Within MACE-MPA-0 (machine-learned potential), TaNb3Co8Al4 (space group Pm-3m) is found to have a volume of 13.0 Å³/atom.

Within PBEsol, SrAgCu (space group P-6m2) is found to have a volume of 23.5 Å³/atom.

Measurements on CuAlBr4 (P-42c) find a volume of 29.04 Å³/atom (293 K, diffraction). Within LDA, CuAlBr4 (space group C2) is found to have a volume of 26.0 Å³/atom.

Experimentally, Fe2O3 (R-3c) has a volume of 10.06 Å³/atom (diffraction). Fe2O3 (space group R-3c, No. 167) was studied in BEEF-vdW (remark: doubtful: the run may have ended in a false, metastable or unconverged electronic or spin state), where its volume equals 8.9 Å³/atom.

SnGe3Se3Te (space group Cm) was studied in r²SCAN, where its volume equals 26.0 Å³/atom.

Within rev-vdW-DF2, As3Sb5Se12 (space group Pm, No. 6) is found to have a volume of 26.4 Å³/atom.

Within PET-MAD-S 1.6 (machine-learned potential), GePb3Sc2 (space group Pm, No. 6) is found to have a volume of 24.1 Å³/atom.

Within r²SCAN, C4Mo2SiTi (space group P3m1, No. 156) is found to have a volume of 12.3 Å³/atom.

Within LDA, Al3W (space group Fmmm, No. 69) is found to have a volume of 14.6 Å³/atom.

Within HSE06, HgZnSe2 (space group Pna21) is found to have a volume of 26.1 Å³/atom.

Al4IrPt2 (space group C2/m, No. 12) was studied in r²SCAN+SOC, where its volume equals 15.1 Å³/atom.

CaMgO4 (space group P21/c, No. 14) was studied in SevenNet-l3i5 (machine-learned potential), where its volume equals 11.4 Å³/atom.

Within r²SCAN, CoIr2Sc (space group C2/m, No. 12) is found to have a volume of 14.6 Å³/atom.

Within PBEsol, CuAgB2C8N8 (space group F-43m) is found to have a volume of 16.9 Å³/atom.

Within rVV10, AsP3Te6 (space group Cm, No. 8) is found to have a volume of 28.5 Å³/atom.

Hg3O14V4Zn (space group C2, No. 5) was studied in r²SCAN, where its volume equals 14.1 Å³/atom.

AlV5 (space group Cmmm, No. 65) was studied in HSEsol, where its volume equals 13.1 Å³/atom.

In experiments on NiScSn (Pnma), the volume is 18.03 Å³/atom (diffraction). NiScSn (space group F-43m, No. 216) was studied in PBEsol, where its volume equals 18.8 Å³/atom.

Within r²SCAN, Ra2Mg2SbPH2 (space group Pm) is found to have a volume of 25.2 Å³/atom.

CdS2Se2Zn3 (space group Cm, No. 8) was studied in HSE06, where its volume equals 22.9 Å³/atom.

NbRuN (space group P4/nmm) was studied in PBEsol, where its volume equals 11.8 Å³/atom.

Within LDA, Cs2S4Sn2Sr (space group C2/m, No. 12) is found to have a volume of 29.9 Å³/atom.

Within OFR2, Fe4Mn (space group I4/mmm, No. 139) is found to have a volume of 10.9 Å³/atom.

Co3Fe2 (space group R-3m, No. 166) was studied in r²SCAN, where its volume equals 11.3 Å³/atom.